DFT results

crystal, space group, system, experimental value, method, remark, result
vanadium monoselenide (VSe), "Cmcm, No. 63", -, -, DFT (PBEsol), doubtful: the gap is so narrow that the bands may be inverted, conduction-band effective mass 0.28 m_e
Co1 In1 Ni1, "P6₃/mmc, No. 194", at p = 4 GPa, -, DFT (PBE), doubtful, highest spin magnetic moment among all atomic sites 0.710 μB
Ge2 Sb2 Se1 Te4, "Cm, No. 8", -, -, DFT (PBEsol), -, average volume per atom 29 Å^3/atom
Ag1 Co1 Sn2, "Pmn2₁, No. 31", in the CoAgGe₂ lattice, -, DFT (PBEsol), -, electronic density of states near the Fermi level (within about 0.2 eV) 0.329 states/eV per atom
Ge1 Pt2 Si1, "Pmc2₁, No. 26", biaxially strained by -1% in the (001) plane, -, DFT (PBE), -, distance from Pt to its farthest first-shell neighbor 3.016 angstrom; lattice strain perpendicular to the (001) planes 1.144 %
niobium nitride (NbN), "P6₃mc, No. 186", -, "NbN (fcc, Fm-3m): density 8.47 g/cm³", r2SCAN meta-GGA, -, lattice constant a 3.175 angstrom; unit-cell parameter c 6.011 angstrom; D_calc 6.766 g/cm3; average distance from each atom to its closest neighbor 1.973 angstrom; shortest distance between niobium and a neighbouring atom 1.973 angstrom
Mg1 O3 Zn2, "Cm, No. 8", biaxially strained by -0.75% in the (001) plane, "Mg1 O3 Zn2 (alloy, P63mc): band gap 3.99 eV (film, optical transmission)", DFT (PBE), -, computed bandgap 1.8 eV
silica (SiO₂), "P6₂22, No. 180", -, "SiO2 (P42/mnm): optical gap 8.75 eV (single crystal, 290 K, optical absorption threshold)", GW (G₀W₀@PBE), -, computed lowest direct bandgap 8.928 eV
aluminum phosphate (AlPO₄), "I-42m, No. 121", -, -, DFT-LDA, -, computed lowest direct bandgap 5.436 eV
Cd4ZnSe5, I-4m2, "+1.6% uniaxial strain along [001], other dimensions held", -, r2SCAN meta-GGA, -, conduction-band effective mass 0.10 m_e
C3 Pb1 Si3 Sn1, "P3m1, No. 156", biaxially strained by -0.8% in the (0001) plane, -, rev-vdW-DF2, "doubtful: the k-mesh, or the interpolation on it, may be too coarse", electronic density of states near the Fermi level (within about 0.2 eV) 0.218 states/eV per atom
rock salt sodium chloride, -, -, "electronic permittivity 2.25 (NaCl structure, square of refractive index), refractive index 1.53 (visible light)", DFT (PBEsol), -, "relative permittivity εr (electronic contribution, averaged over directions) 2.570; n∞ (orientational average) 1.603; birefringence Δn (ne − no) 0.000"
lithium iridate (Li₂IrO₃), "C2/m, No. 12", -, -, HSE06@PBE, -, net spin moment 0.2 μ_B/atom
Al2 Ga1 N3, "I-4m2, No. 119", -, -, DFT (PBEsol), -, compression modulus 198 GPa
Bi2Te2Se, R3m, +1.6% uniaxial strain along [1-100], "unstrained Bi2Te2Se (R-3m): band gap 0.29 eV (maximum of Bi2Te3-Bi2Se3 solid solutions, near this composition)", GW (G₀W₀@PBEsol), -, computed lowest direct bandgap 0.561 eV
Cr2 Fe10 Y1, "Immm, No. 71", -, "Cr2 Fe10 Y1 (ThMn12 type, I4/mmm): saturation moment per atom 1.282 μB (4.2 K)", DFT (PBE), -, net spin moment 1.3 μ_B/atom
rhombohedral bismuth selenide, "R-3m, No. 166", biaxially strained by -0.8% in the (0001) plane, -, GFN1-xTB (tight binding), -, strain energy 0.765 meV atom⁻¹; average in-plane stress (tensile positive) -0.602 GPa
Pd2GeSi, Pmn21, -2% biaxial strain in the (100) plane, -, vdW-DF-cx, -, electronic density of states near the Fermi level (within about 0.2 eV) 0.225 states/eV per atom
Ce3Ga, Pm-3m, -, -, DFT (PBEsol), -, D_calc 8.773 g/cm3; average distance from each atom to its closest neighbor 3.201 angstrom; lattice constant a 4.527 angstrom; average distance from the Ga site to its 12 nearest neighbors 3.201 angstrom
Nb1 Si4 Ti1, "C2/m, No. 12", +1.5% biaxial (001) strain at constant perpendicular cell length, -, DFT-LDA, -, electronic density of states near the Fermi level (within about 0.4 eV) 0.412 states/eV per atom; strain energy 6.266 meV atom⁻¹; average in-plane stress (tensile positive) 4.793 GPa
HfPtSe3Te, -, sheet, -, DFT (PBEsol), -, lattice constant a 3.724 angstrom; cell parameter along the b axis 12.26 angstrom; average distance from each atom to its closest neighbor 2.571 angstrom; thickness excluding van der Waals radii 3.738 angstrom; shortest Se nearest-neighbour distance 2.513 angstrom; distance from Se to its farthest first-shell neighbor 2.726 angstrom
Mo3 O12 W1, "Pm, No. 6", +1.5% [100] uniaxial strain, -, rVV10, -, lattice constant a 3.965 angstrom; cell parameter along the b axis 3.722 angstrom; unit-cell parameter c 14.06 angstrom; D_calc 5.312 g/cm3; average distance from each atom to its closest neighbor 1.782 angstrom; shortest Mo nearest-neighbour distance 1.689 angstrom
Ge1 S2 Sb2 Te2, "R-3m, No. 166", -, -, rev-vdW-DF2, doubtful, electronic density of states near the Fermi level (within about 0.2 eV) 0.042 states/eV per atom
Hf1 O8 Zr3, "Amm2, No. 38", -, -, DFT (PBE), -, lattice constant a 3.610 angstrom; cell parameter along the b axis 7.218 angstrom; unit-cell parameter c 10.51 angstrom; D_calc 7.033 g/cm3; average distance from each atom to its closest neighbor 2.073 angstrom; shortest Zr nearest-neighbour distance 2.071 angstrom